Q: What does DFT-PBEsol give for beta-silicon nitride (uniaxial strain ε = -0.5% along [0001])?
A: The volume per atom is 10.5 A^3/atom.
Experimentally, unstrained Si3N4 (P63/m) has a volume of 10.40 Å³/atom (295 K, diffraction).

Q: What does DFT-PBEsol give for HfTiO4 (I41/a)?
A: The volume per atom is 10.4 A^3/atom.

Task: estimate the DFT-PBEsol result for VIrTa (Pnma, no. 62).
Answer: volume per atom 15.4 A^3/atom

Q: What does DFT (r2SCAN) give for NiAs-type chromium antimonide (uniaxial strain ε = +2% along [11-20])?
A: The net magnetization is 1.54 μ_B/atom.

Task: estimate the HSE06@PBE result for an ultrathin sheet of PtHf2S5Se (+2% in-plane uniaxial strain perpendicular to the shortest lattice vector) (remark: doubtful).
Answer: ionization energy 6.47 eV

Task: estimate the SevenNet-0 (machine-learned potential) result for Sn4CuAg11 (Pm, no. 6) (-2% (001) biaxial strain).
Answer: volume per atom 19.0 A^3/atom

Task: estimate the r2SCAN+rVV10 result for copper indium oxide (P4mm, no. 99).
Answer: electronic DOS in a window of about ±0.2 eV centered on the Fermi energy 0.275 states/eV per atom and average electron speed at the Fermi level 5.897 10⁵ m/s

Task: estimate the DFT-PBEsol result for Bi8AuPd (C222, no. 21) ((100) biaxial strain, ε∥ = -3%, ε⊥ = 0).
Answer: electronic DOS in a window of about ±0.2 eV centered on the Fermi energy 0.567 states/eV per atom, ΔE vs. the undeformed cell 23.68 meV/atom and ⟨σ∥⟩ (tension positive) -4.824 GPa

Task: estimate the PBE+D3(BJ) result for In3Se2S (Cm, no. 8) (+1.5% (001) biaxial strain).
Answer: ΔE vs. the undeformed cell 2.958 meV/atom and ⟨σ∥⟩ (tension positive) 1.105 GPa

Q: What does GW (G₀W₀@PBE) give for rock-salt lithium chloride (+1% (110) biaxial strain)?
A: The computed minimum direct energy gap is 9.114 eV.
Experimentally, unstrained LiCl (rock-salt, Fm-3m) has a band gap of 9.5 eV (approximate).

Q: What does rigid-ion Morse (force field) give for tetragonal BaTiO3 (P4mm) (-0.5% uniaxial strain along [100]) (remark: doubtful)?
A: The ΔE vs. the undeformed cell is 0.135 meV/atom and the uniaxial normal stress (compression negative) is -0.667 GPa.

Task: estimate the r2SCAN+rVV10 result for niobium oxide diiodide (C2, no. 5) (uniaxial strain ε = -3% along [001]).
Answer: ΔE vs. the undeformed cell 7.542 meV/atom and uniaxial normal stress (compression negative) -3.045 GPa